Computed values

Pd4Au (Immm) by r²SCAN -> N(E) within ~0.2 eV of E_F 1.721 states/eV per atom, structural energy difference relative to the I4/mmm form -4.31 meV per atom
TiMo3 (Fm-3m) by r²SCAN+rVV10 -> N(E) within ~0.2 eV of E_F 0.788 states/eV per atom, mean magnitude of the group velocity on the Fermi surface 5.734 10⁵ m/s
NiNb (P4/mmm), with the lattice vectors of NbPd by LDA -> N(E) within ~0.2 eV of E_F 1.012 states/eV per atom, mean magnitude of the group velocity on the Fermi surface 3.833 10⁵ m/s, maximum local spin moment 0.000 Bohr magnetons
Co3Mo2Al (P4/mmm), on the lattice of Ti3Mo2Al by LDA -> N(E) within ~0.2 eV of E_F 1.541 states/eV per atom, spin polarization around the Fermi energy -38.82 %, maximum local spin moment 1.475 Bohr magnetons
C40 niobium disilicide (P6_422) by GGA-PBEsol -> N(E) within ~0.2 eV of E_F 0.391 states/eV per atom, isotropic shear modulus μ (Hill approximation) 149.5 GPa, Hill Young's modulus E_H 354.4 GPa, elastic stiffness constant C11 373.7 GPa, elastic stiffness constant C12 75.75 GPa, elastic stiffness constant C13 82.81 GPa [experiment: shear modulus = 153.2 GPa (single crystal, resonant ultrasound spectroscopy), Young's modulus = 362 GPa, C11 = 380.2 GPa (single crystal, resonant ultrasound spectroscopy), C12 = 75.9 GPa (single crystal, resonant ultrasound spectroscopy), C13 = 88.3 GPa (single crystal, resonant ultrasound spectroscopy)]
CuNi4Pt3 (I4/mmm), under 10 GPa pressure by HSE06 -> N(E) within ~0.2 eV of E_F 0.393 states/eV per atom, spin polarization around the Fermi energy -40.82 %, maximum local spin moment 0.938 Bohr magnetons
CuNb4 (Fmmm) by r²SCAN -> N(E) within ~0.2 eV of E_F 0.866 states/eV per atom
Ni5Ir (P-62m), -0.75% (0001) biaxial strain by LDA -> N(E) within ~0.2 eV of E_F 1.707 states/eV per atom, spin polarization around the Fermi energy -37.00 %, maximum local spin moment 0.647 Bohr magnetons, magnetocrystalline anisotropy energy E_MCA (positive favors an easy axis) 0.478 meV per atom, MAE per unit volume (positive for easy-axis anisotropy) 7.169 MJ/m³, orbital contribution to the magnetic moment of the most magnetic element -0.017 Bohr magnetons
Co7Cr (P4/mmm), +1.5% (001) biaxial strain by GGA-PBEsol (remark: doubtful) -> N(E) within ~0.2 eV of E_F 1.212 states/eV per atom, spin polarization around the Fermi energy -58.72 %, maximum local spin moment 1.704 Bohr magnetons, strain energy 4.091 meV per atom, half-trace of the in-plane stress tensor (compression negative) 4.136 GPa
GaRh5As (P4/mmm), with the lattice vectors of Pt5GaAs by HSE06 -> N(E) within ~0.2 eV of E_F 0.576 states/eV per atom
MoRuCo2 (I4/mmm) by GGA-PBEsol -> N(E) within ~0.2 eV of E_F 1.147 states/eV per atom, mean magnitude of the group velocity on the Fermi surface 2.605 10⁵ m/s
Bi2Sc2O (P4/mmm), at 8 GPa by OFR2 -> N(E) within ~0.2 eV of E_F 0.736 states/eV per atom
Ru2Nb2C3 (C2/m), +1% biaxial strain in the (010) plane by GGA-PBEsol -> N(E) within ~0.2 eV of E_F 0.383 states/eV per atom, strain energy 2.536 meV per atom, half-trace of the in-plane stress tensor (compression negative) 3.749 GPa
AlIr2Ca2 (Immm), uniaxial strain ε = -1.5% along [001] by GGA-PBEsol -> N(E) within ~0.2 eV of E_F 0.417 states/eV per atom, strain energy 1.577 meV per atom, uniaxial stress (tension positive) -1.669 GPa
SnTiScN (P-6m2) by GGA-PBEsol -> N(E) within ~0.2 eV of E_F 0.503 states/eV per atom
ScP (P63/mmc) by LDA -> N(E) within ~0.2 eV of E_F 0.177 states/eV per atom, mean magnitude of the group velocity on the Fermi surface 4.809 10⁵ m/s